Calculated properties

Task: estimate the r2SCAN result for Zn2Cd4S3Se3 (space group P3m1, No. 156).
Answer: calculated VBM–CBM gap 1.2 eV

Task: estimate the HSEsol result for ordered Hf0.5Zr0.25Ti0.25O2 (space group Cmmm, No. 65) (+2.4% biaxial strain in the (010) plane).
Answer: calculated VBM–CBM gap 4.1 eV

Q: What does HSE06 give for a sheet of C?
A: The calculated VBM–CBM gap is 0.0 eV.

Task: estimate the HSE06 result for beta-quartz silica (+1% uniaxial strain along [0001], other dimensions held).
Answer: calculated VBM–CBM gap 7.5 eV
In experiments on unstrained SiO2 (amorphous), the band gap is 8.9 eV (approximate).

Q: What does GLLB-SC give for Cd4Mg2Se3Te3 (space group P3m1, No. 156) (at 6 GPa)?
A: The calculated VBM–CBM gap is 1.5 eV.

Q: What does LDA give for cubic STO (+1% biaxial strain in the (001) plane)?
A: The calculated VBM–CBM gap is 1.7 eV.
In experiments on unstrained SrTiO3 (Pm-3m), the band gap is 3.2 eV (298 K).

Task: estimate the r2SCAN0 result for indium monosulfide (space group C2/m, No. 12) (+0.5% biaxial strain in the (001) plane).
Answer: calculated VBM–CBM gap 2.2 eV
Experiment gives unstrained InS (Pnnm) a band gap of 1.9 eV (single crystal, 300 K, optical measurements).

Q: What does HSE06@PBE give for tin carbide (SnC3) (space group P-4m2, No. 115)?
A: The calculated VBM–CBM gap is 1.0 eV.

Task: estimate the PBE result for KCaWNbO6 (space group F-43m).
Answer: calculated VBM–CBM gap 0.0 eV

Task: estimate the PBE result for gallium phosphide (+2.4% biaxial strain in the (001) plane).
Answer: calculated VBM–CBM gap 1.2 eV
As measured, unstrained GaP (zincblende, F-43m) has a band gap of 2.3 eV (300 K).

Q: What does WC give for sodium potassium mercury telluride (NaKHgTe2) (space group P-4m2, No. 115)?
A: The calculated VBM–CBM gap is 0.0 eV.

Task: estimate the HSE06@PBE result for In2AlP2As (space group P3m1) (+1.5% biaxial strain in the (0001) plane).
Answer: calculated VBM–CBM gap 1.3 eV